Computed values

HSE06 run on Sn2SiPTe2 (space group P-4m2), on the lattice of Ti2SiPTe2 finished: calculated electronic band gap = 0.00 eV
PBEsol run on MnTiF6 (space group P-1), -1% biaxial strain in the (010) plane finished: calculated electronic band gap = 1.15 eV
HSE06 run on Ti5Ru3 intermetallic (space group #123), (100)-plane biaxial strain: +0.8% finished: calculated electronic band gap = 0.00 eV
r2SCAN run on barium silver manganese selenide BaAg2MnSe4 (space group #23) finished: calculated electronic band gap = 0.00 eV
DD-PBE0 run on BaCa3S4 (space group Cmmm) finished: calculated electronic band gap = 3.52 eV
PBEsol+U run on calcium copper oxide Ca2CuO3 (space group #71) finished: calculated electronic band gap = 0.00 eV; vs experimental value: band gap = 1.7 eV (electron spectroscopy)
HSE06 run on MnFe4Pt3Ni4 intermetallic (space group #47) (remark: doubtful: it relaxed to a cell whose proportions differ from the given one's by over 8%) finished: calculated electronic band gap = 0.00 eV
AM05 run on titanium platinum oxide TiPtO4 (space group #44) finished: calculated electronic band gap = 0.00 eV
M08-SO run on MgCd5S3Te3 (space group P3m1) finished: calculated electronic band gap = 2.50 eV
HSE06 run on tin sulfide SnS2 (space group #227) finished: calculated electronic band gap = 2.08 eV; vs experimental value: SnS2 (berndtite, P-3m1): band gap = 2.1 eV
HSE06 run on calcium tantalum oxide Ca2Ta2O7 (space group #4) finished: calculated electronic band gap = 4.92 eV
HSE06 run on CdLaAu2Zn2 intermetallic (space group #164), under uniaxial strain of +0.75% in the [11-20] direction finished: calculated electronic band gap = 0.00 eV
HSE06 run on ordered TiFeCoAl0.5Ga0.5 (space group #115) finished: calculated electronic band gap = 1.23 eV
LDA run on AgCuGeS3 (space group #8), (001)-plane biaxial strain: -2.25% finished: calculated electronic band gap = 0.00 eV
HSE06 run on chromium tungsten nitride CrWN2 (space group #8), (001)-plane biaxial strain: -1.5% finished: calculated electronic band gap = 0.00 eV
HISS+SOC run on Xe (space group Im-3m) finished: calculated electronic band gap = 7.38 eV; vs experimental value: Xe (Fm-3m): band gap = 9.33 eV (limit of the j=3/2 exciton series)